First-principles data

r²SCAN gives Ni$_{2}$SnSi (Pbcm, orthorhombic) an E$_{form}$ of -0.31 eV atom⁻¹.
r²SCAN predicts that V$_{2}$Mn$_{3}$CoGa$_{2}$ (R3m, rhombohedral) has an E$_{form}$ of -0.24 eV atom⁻¹.
r²SCAN predicts that K2NiF4-type Ba$_{2}$ZrS$_{4}$ has an E$_{form}$ of -2.23 eV atom⁻¹.
r²SCAN+U gives spinel nickel germanate an E$_{form}$ of -1.59 eV atom⁻¹.
r²SCAN gives Hf2MoIn (Fm-3m) an E$_{form}$ of -0.15 eV atom⁻¹.
r²SCAN gives Th$_{3}$AuC (Cmcm, orthorhombic) an E$_{form}$ of -0.51 eV atom⁻¹.
r²SCAN gives CaTaN2 (R-3m) an E$_{form}$ of -1.43 eV atom⁻¹. Experiment gives it a formation enthalpy of -643.7 kJ/mol (powder, high-temperature oxide melt drop solution calorimetry).
HSE gives Sc$_{2}$V$_{4}$O$_{9}$ (P-3c1, trigonal) an E$_{form}$ of -3.06 eV atom⁻¹.